- NaS [Pm-3m], at 6 GPa: DFT (LDA) V/N 16.3 Å³ per atom [lab value: NaS (R-3m) at ambient pressure: volume 26.23 Å³/atom (diffraction)]
- monoclinic ordered Sn1.5Ge0.5SiN4 [No. 6], +0.5% biaxial strain in the (100) plane: SevenNet-l3i5+D3(BJ) (machine-learned potential) V/N 13.8 Å³ per atom
- NiGeAs [F-43m]: DFT-PBE V/N 16.7 Å³ per atom
- trigonal BaMn2P2 [No. 164]: DFT-PBEsol V/N 18.5 Å³ per atom [lab value: BaMn2P2 (I4/mmm): volume 21.29 Å³/atom (diffraction)]
- orthorhombic AuCu [No. 59]: DFT-PBE V/N 15.1 Å³ per atom [lab value: AuCu (P4/mmm): volume 14.39 Å³/atom (diffraction)]
- rhombohedral ZnRhP2 [No. 160]: PET-OMat-S (machine-learned potential) V/N 19.1 Å³ per atom
- monoclinic ordered In0.625Ga0.375P0.375Sb0.625 [No. 6], +1.2% biaxial strain in the (100) plane: PET-OMAD-S (machine-learned potential) V/N 29.0 Å³ per atom
- rhombohedral InAlS3 [No. 161], -1% biaxial strain in the (0001) plane: SevenNet-0 (machine-learned potential) V/N 19.6 Å³ per atom
- VTaC2 [R-3m], +2.25% uniaxial strain along [0001]: TPSS V/N 10.2 Å³ per atom
- monoclinic ordered As2Se0.5S0.5 [No. 7], at 1 GPa: rev-vdW-DF2 V/N 21.4 Å³ per atom
- monoclinic InGaAlP3 [No. 8], Cm order with 57% unlike pairs: DFT-PBE V/N 22.6 Å³ per atom
- tetragonal PbSrZr2O6 [No. 123], at 9 GPa: PET-OMat-S (machine-learned potential) V/N 13.9 Å³ per atom